First-principles data

r2SCAN+D4 run on C3HS5Br [P1] finished: net spin moment = 0.00 Bohr magnetons per atom
DD-r2SCANH with spin-orbit coupling run on Hg3ICl [I4mm] finished: theoretical bandgap energy = 1.89 eV
DFT-PBEsol run on K3AgC3N3 [P-1] finished: volume = 26.8 Å³/atom
r2SCAN+rVV10 run on Ru2LaP2 [I4/mmm] finished: net spin moment = 0.00 Bohr magnetons per atom
DFT-r2SCAN run on europium(III) fluoride (EuF3) [P63/m] finished: highest magnetic moment on any atom = 5.90 μ_B, saturation magnetisation μ_0M_s = 1.22 T, ferromagnetic stabilization energy relative to the lowest competing magnetic order = 0.0 meV per magnetic atom
DFT-PBE run on ZrGe2O6 [P-31m] finished: mass per unit volume = 5.69 g/cm3, energy relative to the most stable decomposition products = 26 meV/atom, cohesive energy E_c = 5.78 eV/atom
r2SCAN+U run on MnCuK2F6 [Cmc21] finished: energy relative to the most stable decomposition products = -1 meV/atom
r2SCAN+U run on MnCa2O3 [P-3m1] finished: net spin moment = 0.00 Bohr magnetons per atom
DFT-PBE run on Be7Se2Br10 [P1] finished: theoretical bandgap energy = 4.69 eV
DFT-r2SCAN run on TbNiSb [P63/mmc] finished: volume = 21.1 Å³/atom [measured: TbNiSb (F-43m): volume = 21.11 Å³/atom (diffraction)]
DFT-PBE run on LuCN2Cl [Cmmm] finished: theoretical bandgap energy = 3.06 eV
DFT-PBE run on LiSr4As2Te [I4/mcm] finished: volume = 32.6 Å³/atom
r2SCAN+rVV10 run on FeRbTe2 [C2/c] finished: formation energy = -0.63 eV/atom
r2SCAN+rVV10 run on Ba2PBr [Fd-3m] finished: formation energy = -1.85 eV/atom
r2SCAN+rVV10 run on Li5Nd4C [I4mm] (remark: 4f moments left out; the magnetic order is undecided) finished: net spin moment = 0.13 Bohr magnetons per atom
DFT-PBE run on Co2LuGe2 [I4/mmm] finished: formation energy = -0.55 eV/atom
DFT-r2SCAN run on lead metastannate (PbSnO3) [P-31m] finished: volume = 23.7 Å³/atom [measured: PbSnO3 (Fd-3m): volume = 15.39 Å³/atom (diffraction)]
r2SCAN+rVV10 run on GdRu2Si2 [I4/mmm] finished: volume = 16.6 Å³/atom
DFT-r2SCAN run on ThScTe2 [P63/mmc] finished: mass per unit volume = 7.69 g/cm3, energy relative to the most stable decomposition products = 15 meV/atom, cohesive energy E_c = 4.91 eV/atom, DOS at the Fermi level = 0.99 per eV per atom
DFT-r2SCAN run on LuCsO2 [P63/mmc] finished: mass per unit volume = 7.99 g/cm3, energy relative to the most stable decomposition products = -3 meV/atom, cohesive energy E_c = 5.54 eV/atom [measured: LuCsO2 (phase not stated): density = 7.8 g/cm³]
DFT-r2SCAN run on MnCaF4 [I41/amd] finished: formation energy = -3.54 eV/atom
DFT-HSE06 run on Lu3CsO4Br2 [P4/mmm] finished: theoretical direct gap E_g^dir = 3.33 eV
DFT-PBE run on MoV5Si2 [P-4m2] finished: net spin moment = 0.00 Bohr magnetons per atom
DFT-r2SCAN run on cesium dichloroiodide (CsICl2) [R-3m] finished: B_0 = 12 GPa